Calculated properties

cubic BaMgGe(110) slab (P2$_{1}$3, No. 198), 5.1 Å film
functional: HSE
computed E$_{gap}$: 0.76 eV

ilmenite-type zinc metastannate (R-3, No. 148), vanadium substitutional on Zn, 12.5% V
functional: r²SCAN
a: 5.305 Å
unit-cell edge length c: 14.09 Å
mean distance between the dopant and its 6 nearest neighbours: 2.131 Å
relative variation of the volume per atom: 0.438 %

ilmenite-type magnesium metagermanate
functional: r²SCANh
computed largest eigenvalue gap in the neighborhood of the Fermi level: 5.721 eV
computed HOMO-LUMO gap: 5.721 eV
measured: MgGeO3 (Pbca): optical gap 5.68 eV (polycrystal, 295 K, diffuse reflectance)

trigonal Nb$_{12}$Ga$_{6}$B$_{5}$C (P-31m, No. 162)
functional: SevenNet-l3i5 (machine-learned potential)
isotropic aggregate V$_{S}$: 2.883 km s⁻¹
elastic Debye temperature θ$_{D}$: 388.5 K

trigonal Hg$_{2}$ZnSeTe$_{2}$ (P3m1, No. 156), neutral Se-on-Hg antisite defect (next to 4 Te), 24-atom cell, from the pure elements
functional: GGA-PBEsol
energy of formation: 1.82 eV

AgSnBi (F-43m), Mg substituting for Ag, 1 in 8
functional: PET-OMat-S (machine-learned potential)
substitution energy: -0.25 eV

Ga2AlP3 (Pm), Cd substituting for Al (site 1 of 2), 1 in 4
functional: r²SCAN+D3(BJ)-ATM
substitution energy: 2.21 eV

orthorhombic Y$_{6}$Au$_{5}$Sn (Cmmm, No. 65), neutral interstitial Y, 36-atom cell, from the pure elements
functional: rev-vdW-DF2
remark: doubtful: it includes the strain energy of another functional's geometry
energy of formation: 2.58 eV

Ag2CuTaTe4 (P-42m)
functional: PET-OMat-S (machine-learned potential)
C$_{44}$: 7.88 GPa
Poisson's ratio (Voigt–Reuss–Hill average): 0.288
longitudinal sound speed in the polycrystalline material: 2.307 km s⁻¹
isotropic aggregate V$_{S}$: 1.259 km s⁻¹
elastic Debye temperature θ$_{D}$: 132.4 K

orthorhombic Na$_{4}$LiI$_{5}$ (Immm, No. 71), neutral I vacancy (site 3 of 3), 50-atom cell
functional: optPBE-vdW
total spin moment per cell: 1.001 μB
maximum spin magnetic moment on a single atom: 0.011 μB

CdZnIn4O8 (R3m), neutral Cd-on-Zn antisite, 56-atom cell, from the pure elements
functional: GGA-PBEsol
energy of formation: 0.70 eV

monoclinic Ag$_{2}$Al$_{2}$SSe$_{3}$(100) slab (C2, No. 5), 10.8 Å film
functional: SCAN
CBM depth below vacuum: 4.42 eV